As measured, undoped SnNb2O6 (C2/c) has a band gap of 2.3 eV. Calculations on Zr_Nb in foordite (SnNb2O6) (25% Zr) with HISS (remark: doubtful) yield a calculated maximum bandgap in the neighbourhood of the Fermi energy of 1.356 eV.

Calculations on potassium strontium tin bromide (K2SrSnBr6) (R3) with r²SCAN yield a calculated maximum bandgap in the neighbourhood of the Fermi energy of 3.742 eV and a calculated electronic gap between occupied and empty levels of 3.742 eV.